Computed values

Ge1 Si5 Sn2 (space group P3m1, No. 156), -0.8% biaxial strain in the (0001) plane by DFT (r2SCAN) (remark: without LO-TO splitting) → highest phonon wavenumber at q = 0 (without LO–TO splitting) 462 cm-1
HfZr3O8 (space group P1) by DFT (r2SCAN) → reciprocal of the direction-averaged inverse hole effective mass 1.922 m0, maximum phonon frequency at Γ (simulation cell) 728.6 cm-1, ΔE_mix vs. Pca21 HfO2 and Pca21 ZrO2 0.205 meV/atom
As1 Ca1 Cd1 Na1 (space group F-43m, No. 216) by DFT (PBEsol) → ΔH_f -0.48 eV per atom
AgCNS (space group Cm) by DFT (r2SCAN) → maximum phonon frequency at Γ (simulation cell) 2204 cm-1
C1 N1 V1 Zr3 (space group Imm2, No. 44) by MACE-MPA-0 (machine-learned potential) → VRH shear modulus G 65.16 GPa, VRH-averaged elastic modulus E 170.6 GPa, Voigt-Reuss-Hill Poisson ratio ν_VRH 0.309, longitudinal sound velocity v_l (polycrystalline) 6.121 km s⁻¹, shear sound speed (polycrystalline) 3.217 km s⁻¹, Debye temperature from elastic wave velocities 430.4 K
I6 K1 Rb2 Y1 (space group R-3, No. 148) by DFT (PBEsol) → static ε_r 6.6
Ag2 Rb2 S4 Th1 (space group C2/m, No. 12), on the lattice of K2Ag2ThS4 by DFT (r2SCAN) (remark: without LO-TO splitting) → highest phonon wavenumber at q = 0 (without LO–TO splitting) 295 cm-1
As2 Ga1 In2 N1 (space group P3m1, No. 156) by DFT (r2SCAN) → lowest ω_opt(Γ) (< 0 if imaginary) 39.10 cm-1
VFe2Si (space group Fm-3m), at 7.5 GPa by OFR2 → volume per atom 10.5 A^3/atom; vs observed: VFe2Si (Fm-3m) at ambient pressure: volume 11.15 Å³/atom (diffraction)
Cd5 S3 Se1 Te1 (space group Imm2, No. 44) by EV93 (remark: doubtful) → mean electronic dielectric constant ε_∞ 5.962, long-wavelength refractive index n_∞ averaged over polarisation directions 2.442
Hf1 Pt4 (space group I4/m, No. 87), on the lattice of VPt4 by DFT (r2SCAN) → lowest ω_opt(Γ) (< 0 if imaginary) 120.2 cm-1
wurtzite indium monophosphide, -2.4% biaxial strain in the (11-20) plane, other dimensions held by DSH → computed E_gap 1.74 eV; vs observed: InP (P63mc): band gap 1.42 eV (nanostructure, 300 K, photoluminescence)
Ca1 Li2 Sb2 Sr1 (space group P-3m1, No. 164) by QSGW → computed E_gap 1.49 eV
Pb2Zn2S3Te (space group P3m1) by WC (remark: doubtful: the gap is so narrow that the bands may be inverted) → conduction-band effective mass 0.41 m0
Ba4 P1 Sb1 (space group P4/mmm, No. 123) by r2SCAN+SOC → ΔH_f -1.04 eV per atom
CuMnAs (space group P4/nmm) by PBEsol+DMFT (remark: not the ground state) → maximum PM-phase persistent d-shell moment 2.941 μB, largest unscreened (instantaneous) d-shell local moment 3.220 μB
Cu1 Fr2 I6 Mo1 (space group Fm-3m, No. 225), at 1.5 GPa by PBE0 (remark: not the ground state) → lowest ω_opt(Γ) (< 0 if imaginary) 24.22 cm-1
In1 Ta3 (space group P4/mmm, No. 123), +2.4% biaxial strain in the (100) plane by HISS+SOC → mean density of states in a window of roughly ±0.2 eV centred on E_F 0.492 states/eV per atom, average band velocity magnitude at E_F 3.977 10⁵ m/s, E_strain 16.38 meV/atom, direction-averaged in-plane stress σ_ip (positive for tension) 5.742 GPa
Si2Sb2TeSe5 (space group P1), at 2 GPa by rev-vdW-DF2 → computed E_gap 0.40 eV
Ag1 Al2 Cu1 S2 Te2 (space group C2, No. 5) by DFT (LDA) → volume per atom 23.0 A^3/atom
NaLiCdO2 (space group P3m1), +3% biaxial strain in the (11-20) plane, other dimensions held by hybrid DFT (HSE06) → computed E_gap 2.29 eV
Cs2 Mg2 S4 Sr1 (space group C2/m, No. 12) by DFT (PBEsol) (remark: without LO-TO splitting) → highest phonon wavenumber at q = 0 (without LO–TO splitting) 385 cm-1
Al3 Pd2 Sc3 Si1 (space group P-62m, No. 189) by DFT (LDA) → ΔH_f -0.77 eV per atom
InGa3P2Bi2 (space group P-4m2) by mTASK → computed E_gap 0.00 eV
Mo5 Pt3 (space group Cmmm, No. 65) by r2SCAN+SOC → mean density of states in a window of roughly ±0.2 eV centred on E_F 0.693 states/eV per atom
Cd1 Cs2 F6 Na1 (space group Fm-3m, No. 225), +2.4% biaxial strain in the (001) plane by rSCAN → mean density of states in a window of roughly ±0.2 eV centred on E_F 0.877 states/eV per atom
Nb1 Ta3 W4 (space group Cmmm, No. 65) by HISS+SOC → mean density of states in a window of roughly ±0.2 eV centred on E_F 0.659 states/eV per atom
Al5 Cu1 (space group P2/m, No. 10) by DFT (r2SCAN) → average distance from the Cu site to its 12 nearest neighbors 2.749 Å
Ca2MgPAs (space group Cmc21), +0.8% biaxial strain in the (010) plane by DD-PBE0 → computed E_gap 2.03 eV
Ga4 Ge1 Se2 Si1 (space group I-4, No. 82) by hybrid DFT (HSE06) → conduction-band effective mass 0.08 m0
Al1 Ga1 In2 Sb4 (space group Pm, No. 6) by DFT (r2SCAN) → volume per atom 32.1 A^3/atom
Ca8 Cd1 Pd3 (space group P422, No. 89) by DFT (PBEsol) → computed E_gap 0.00 eV